NbTe2Br2 (P-1), on the lattice of NbSe2Br2 | rev-vdW-DF2 | theoretical band gap: 0.3 eV
MnGa2 (P6/mmm) | HSE06 | theoretical band gap: 0.0 eV
high-temperature hexagonal BaAl2O4 | HSE06 | theoretical band gap: 5.6 eV [observed: BaAl2O4 (P63): optical gap 6.5 eV (roughly, at 10 K, by ultraviolet excitation spectroscopy, on a powder)]
SrAuCuSi2 (I-4m2, no. 119), under uniaxial strain of -1.6% in the [001] direction | HSE06 | theoretical band gap: 0.0 eV
Mg4Pt2SnGe (P-6m2) | HSE06 | theoretical band gap: 0.0 eV
CuInTe2 (I-42d, no. 122), under uniaxial strain of -1% in the [100] direction | r²SCAN | theoretical band gap: 0.4 eV [observed: unstrained CuInTe2 (chalcopyrite, I-42d): band gap 0.95 eV (298 K)]
AgGaSO5 (C2/c, no. 15) | DD-RSH-CAM | theoretical band gap: 6.1 eV
ordered Ba0.25Ca0.75O (Pm-3m, no. 221) | HSE06 | theoretical band gap: 3.9 eV